DFT (r2SCAN) gives Hf₃Co₈Cu in R3m a mean atomic volume of 13.1 A^3/atom.
DFT (r2SCAN) predicts that Cu2HfGa in Fm-3m has a crystallographic density Dx of 10.77 g/cm^3, a formation energy ΔEcp relative to the most competing phases of 72 meV per atom, a cohesive energy of 4.53 eV atom⁻¹ and an electronic DOS g(EF) of 0.27 per eV per atom.
r2SCAN+U gives Cu₂ZnO₄ in I4₁/amd a calculated band-gap energy of 0.89 eV.
As measured, In2O3 (Ia-3) has a formation enthalpy of -925.8 kJ/mol (298 K, Kubaschewski thermochemical tables). DFT (r2SCAN) predicts that bixbyite In2O3 in Ia-3 has a formation enthalpy of -1.85 eV atom⁻¹.
r2SCAN+rVV10 predicts that Mg2HgS3 in Cmc21 (temperature: 300) has a largest eigenvalue of κ_lat (r2SCAN, phonon BTE, T = 300 K) of 2.88 W m⁻¹ K⁻¹, a lattice contribution to the thermal conductivity at 300 K (directional average, single isotope per element, r2SCAN + BTE) of 2.29 W m⁻¹ K⁻¹, a 4-phonon to total scattering rate ratio for heat-carrying modes (phonon BTE, r2SCAN, 300 K) of 24.4 %, a phonon mean free path at 50% cumulative lattice thermal conductivity at 300 K (BTE, r2SCAN) of 11.8 nm, a lattice contribution to the thermal conductivity along a at 300 K (Boltzmann transport, r2SCAN functional) of 2.00 W m⁻¹ K⁻¹ and a b-axis κl at T = 300 K obtained by solving the BTE with the r²SCAN functional of 1.88 W m⁻¹ K⁻¹.
r2SCAN+U predicts that NaCu3F7 in C2/c has a magnetization M of 0.00 μ_B/atom.
r2SCAN+rVV10 predicts that Ba₂TiS₄ in Pnma has a crystallographic density Dx of 3.92 g/cm^3, a formation energy ΔEcp relative to the most competing phases of -5 meV per atom and a cohesive energy of 5.24 eV atom⁻¹.
perturbation theory (r2SCAN) gives Cu2GaAlSeS3 in P1 a high-frequency dielectric constant ε∞ used in the AMSET calculation of 7.0.
DFT (r2SCAN) gives Ti₃MnCo₄(0001) surface in R3̄m a surface energy of 2.76 J/m^2.
derived from AMSET without the carriers' screening of phonons (r2SCAN's bands fitted to HSE06's, with spin-orbit coupling), and from the phonons' Boltzmann equation (r2SCAN) predicts that MgCdTe2 in I-42d (temperature: 300) has a maximum n-type thermoelectric figure of merit at 600 K (κL scaled from 300 K) of 0.0935.
DFT (r2SCAN) predicts that Hf₂Se₃ in Cc has a crystallographic density Dx of 8.73 g/cm^3, a formation energy ΔEcp relative to the most competing phases of 18 meV per atom, a cohesive energy of 5.51 eV atom⁻¹ and an electronic DOS g(EF) of 0.44 per eV per atom.
DFT (r2SCAN) gives ZrNbN2 in R-3m a ratio of the two largest principal plasma energies (smaller/larger) of 1, a planar-surface αs of 17 %, a T_vis (daylight, 10 nm thick film) of 37 %, a negative of the ratio of the real to the imaginary part of the permittivity at 633 nm of 2.47, a reflectance at 633 nm of 86 % and a polarization-dependent reflectance difference (633 nm) of 5 points.
DFT (r2SCAN) predicts that aluminium diboride in P6/mmm has a minimum plasma frequency over polarization directions of 8.44 eV, a ratio of the two largest principal plasma energies (smaller/larger) of 0.80, a planar-surface αs of 23 %, a T_vis (daylight, 10 nm thick film) of 59 %, a negative of the ratio of the real to the imaginary part of the permittivity at 633 nm of 2.96 and a reflectance at 633 nm of 75 %.
DFT (r2SCAN) predicts that Ba₇In₃O₂ in Cmmm has a mean atomic volume of 33.5 A^3/atom.
r2SCAN+rVV10 gives calcium hafnium sulfide(100) surface in Pnma a surface energy of 0.88 J/m^2.
evGW0 predicts that Sr₂CdAs₂ in Cmc2₁ has a calculated band-gap energy of 1.42 eV.
DFT (r2SCAN) predicts that Ra₃Cr₂Se₆ in R3̄c has a shear modulus of elasticity of 26 GPa and an E of 66 GPa.
r2SCAN+U predicts that K3V3O8 in P-3m1 has a shear modulus of elasticity of 36 GPa and an E of 90 GPa.
hybrid DFT (HSE06) gives BaAlBO₄ in R3 (remark: without LO-TO splitting) a maximum zone-center phonon frequency (no LO-TO splitting) of 1001 cm^-1.
Experiment gives Na2SO4 (II) a formation enthalpy of -330.9 kcal/mol (298 K). r2SCAN+rVV10 predicts that Na2SO4 in Pnma has a formation enthalpy of -2.00 eV atom⁻¹.
HSE06 with spin-orbit coupling gives α-gold monoselenide an E_inv (HSE06, negative for inverted bands) of 0.66 eV, a HSE06+SOC band gap of 0.00 eV and a HSE06 topologically non-trivial gap of 0.00 eV.
DFT (r2SCAN) predicts that La₂GdO₃ in P3̄m1 has a crystallographic density Dx of 8.25 g/cm^3, a formation energy ΔEcp relative to the most competing phases of 41 meV per atom, a cohesive energy of 6.44 eV atom⁻¹ and an electronic DOS g(EF) of 0.48 per eV per atom.
Experimentally, BaNiO3 (P63mc) has a volume of 13.20 Å³/atom (diffraction). DFT (r2SCAN) gives BaNiO3 in P63cm a mean atomic volume of 13.2 A^3/atom.
r2SCAN, from the Fermi surface predicts that Ti₃W in P2₁/m has an average Drude plasma frequency of 3.90 eV.